DFT results

cuprite (Cu2O); PET-OMat-S (machine-learned potential) (remark: without LO-TO splitting); highest zone-center phonon frequency: 617 cm-1; vs measured: highest zone-centre phonon = 605 cm⁻¹ (cuprite, single crystal, infrared reflectance with Kramers-Kronig transformation)
RuIn3 in P42/mnm, +2.4% biaxial strain in the (001) plane; MACE-MPA-0 (machine-learned potential); energy relative to the unstrained cell: 10.99 meV/atom; mean in-plane stress, positive in tension: 3.191 GPa